| Compound | Symmetry | Case | Method | Remark | Result | lab value |
|---|---|---|---|---|---|---|
| BaSrGdBiO<sub>6</sub> | No. 2 | neutral vacant gadolinium site, Gd-rich | r2SCAN | - | E<sub>form</sub> 12.45 eV | - |
| Ti8Sn | I4/mmm | - | r²SCAN+rVV10 | - | modulus of rigidity 48 GPa; E 126 GPa | - |
| Cu3SbSe4 | P-43m | (110) surface | the study of adsorption in BEEF-vdW (on RPBE's structures) | - | BEEF-vdW ensemble uncertainty in the H adsorption energy 0.09 eV; BEEF-vdW ensemble standard deviation of the CO adsorption energy 0.14 eV; BEEF-vdW ensemble uncertainty in the adsorption energy difference between H and CO 0.15 eV | - |
| CdAlBiTe | Pmn21 | - | r2SCAN | - | crystal density 5.89 g cm⁻³; energy relative to competing phases -1 meV/atom; E<sub>coh</sub> 2.59 eV/atom | - |
| Er3Cu3Sb4 | I-43d | - | HSE06 | 4f levels left out | theoretical smallest direct gap 0.73 eV | - |
| (010) wurtz-stannite Ag<sub>2</sub>CdSiS<sub>4</sub> surface | - | - | band alignment in G0W0 (on r²SCAN's bands) | - | G₀W₀ ionisation potential (IP) 6.53 eV; electron affinity χ at the G_0W_0 level 4.17 eV; height of the G0W0 conduction band minimum above the proton reduction level at pH 7 -0.14 eV; depth of the G₀W₀ valence band maximum below the water oxidation level at pH 7 1.28 eV; lower of the G0W0 driving forces for HER and OER on the most stable facet at pH 7 -0.14 eV | - |
| RbCaH<sub>3</sub> | No. 221 | - | r²SCAN+rVV10 | - | crystal density 2.36 g cm⁻³; energy relative to competing phases 13 meV/atom; E<sub>coh</sub> 2.53 eV/atom | - |
| Zr<sub>2</sub>Pd<sub>3</sub>Cu | No. 99 | - | r2SCAN | - | net spin moment 0.00 μB/atom | - |
| (0001) NaMg<sub>3</sub>Al<sub>8</sub> surface | No. 156 | - | RPBE | - | RPBE ΔE<sub>ads</sub>(*H) 0.07 eV | - |
| Bi<sub>2</sub>TeS<sub>5</sub> | No. 59 | - | r²SCAN+rVV10 | - | V/N 27.2 Å³/atom | - |
| Zn3Bi4Sb2 | P-1 | (010) surface | PBEsol | - | surface energy σ 0.35 J/m^2 | - |
| Mg<sub>4</sub>ZnSe<sub>5</sub> | No. 156 | - | r²SCAN+rVV10 | - | modulus of rigidity 18 GPa; E 49 GPa | - |
| NaAl(CO<sub>3</sub>)F<sub>2</sub> | No. 74 | - | r2SCAN | - | enthalpy of formation -2.55 eV/atom | - |
| MnGe | No. 123 | - | r2SCAN | - | maximum local magnetic moment 3.80 μ_B; saturation magnetization 0.00 T; magnitude of the spin polarisation P at the Fermi energy 0.00 %; lowest energy among non-FM spin configurations, referenced to FM -147 meV per magnetic atom | MnGe (B20, P213): saturation moment per atom = 0.95 μB (in a saturating field, 5 K, approximate; field-induced technical saturation above about 13 T, helimagnet, magnetization curves); MnGe (P213): ordered moment = 1.81 μB (for Mn, in a model of a helix of constant moment, at 1.8 K, by neutron diffraction, on a powder) |
| (101) Ca<sub>5</sub>Ga<sub>2</sub>As<sub>6</sub> surface | No. 55 | - | RPBE | on (101), next to Ca | activation barrier E<sub>a</sub> for CO<sub>2</sub>(ads) dissociation calculated with the RPBE functional 1.55 eV; CO<sub>2</sub> dissociation TS energy (RPBE) 0.17 eV; dissociative chemisorption energy of CO<sub>2</sub> with fragments on neighbouring sites at the RPBE level -0.15 eV | - |
| pyrochlore Bi2Sn2O7 | Fd-3m | - | DD-r²SCANH with spin-orbit coupling | - | theoretical band gap 3.90 eV | Bi2Sn2O7 (phase not stated): optical gap = 2.75 eV (Tauc plot, hydrothermal powder, UV-vis diffuse reflectance) |